DFT results

When ordered Rb0.5K0.5C (No. 2) is calculated with DFT-HSE06, the average volume per atom is 28 Å³ per atom.
When Na2CdSiSeS3 (Cmm2) is calculated with DFT-PBEsol, the average volume per atom is 21 Å³ per atom.
We ran r2SCAN+D3(BJ) on 3R-molybdenum(IV) selenide (No. 160) and found that its average volume per atom is 20 Å³ per atom.
We ran rev-vdW-DF2 on elemental sulfur (S) (No. 15) (at 8 GPa) and found that its average volume per atom is 19 Å³ per atom. When S (Fddd) at ambient pressure is measured, the volume is 25.76 Å³/atom (298 K, diffraction).
When AgAuTi6 (No. 200) is calculated with SG4, the average volume per atom is 16 Å³ per atom.
We ran EAM (force field) on Ta7Ni (Im-3m) (+0.75% biaxial strain in the (110) plane) and found that its average volume per atom is 17 Å³ per atom.
We ran DFT-PBEsol on Hf8Zn (I4/mmm) (at 3 GPa) and found that its average volume per atom is 20 Å³ per atom.
When Br6C6 (No. 14) is calculated with PET-MAD-S 1.6+D3(BJ) (machine-learned potential), the average volume per atom is 21 Å³ per atom.
We ran PET-OMat-S (machine-learned potential) on cubic trihafnium tetranitride ([111] axis strained uniaxially by +2.4%) and found that its average volume per atom is 11 Å³ per atom. When unstrained Hf3N4 (I-43d) is measured, the volume is 10.75 Å³/atom (diffraction).
When C4Nb2TaTi (No. 10) is calculated with DFT-PBEsol, the average volume per atom is 11 Å³ per atom.
When silver copper selenide (AgCuSe) (No. 194) is calculated with DFT-PBEsol, the average volume per atom is 17 Å³ per atom. Measurements on AgCuSe (Pmmn) find a volume of 17.57 Å³/atom (diffraction).
We ran AM05 on BaSe3W (No. 221) and found that its average volume per atom is 25 Å³ per atom.
We ran DFT-HSE06 on LuOPZn (No. 166) ([0001] axis strained uniaxially by -2.4%) and found that its average volume per atom is 16 Å³ per atom.
When O2SbSc2 (No. 139) is calculated with DFT-PBEsol, the average volume per atom is 16 Å³ per atom.
When Ag2Bi2CuFr3 (No. 2) (P-1-type order, 33% pairs of dissimilar atoms) is calculated with DFT-PBEsol, the average volume per atom is 37 Å³ per atom.
We ran SevenNet-0 (machine-learned potential) on OPtTi3 (No. 221) and found that its average volume per atom is 14 Å³ per atom.
We ran DFT-r2SCAN on Fe2CoGe (F-43m) (+2% uniaxial strain along [001]) and found that its average volume per atom is 12 Å³ per atom.
We ran PET-OMat-S+D3(BJ) (machine-learned potential) on C22H24S2 (No. 2) (at 1.5 GPa) and found that its average volume per atom is 8 Å³ per atom. As measured, C22H24S2 (P-1) at ambient pressure has a volume of 9.79 Å³/atom (300 K, diffraction).
We ran DFT-PBEsol on IrAgCu2Ga4 (P3m1) and found that its average volume per atom is 15 Å³ per atom.
We ran DFT-r2SCAN on NbS4Ta2 (No. 6) and found that its average volume per atom is 19 Å³ per atom.
We ran PET-OMAD-S (machine-learned potential) on ordered Mg2Si0.5Ge0.5O4 (No. 216) (-0.75% (001) biaxial strain) and found that its average volume per atom is 10 Å³ per atom.
When Au2HgS3SeSi (No. 8) is calculated with DFT-PBEsol, the average volume per atom is 22 Å³ per atom.
We ran rev-vdW-DF2 on PdPtSi2S6 (Cm) and found that its average volume per atom is 21 Å³ per atom.
We ran DFT-r2SCAN on Cu9Mn2Sb (No. 123) (at 4.5 GPa) and found that its average volume per atom is 13 Å³ per atom.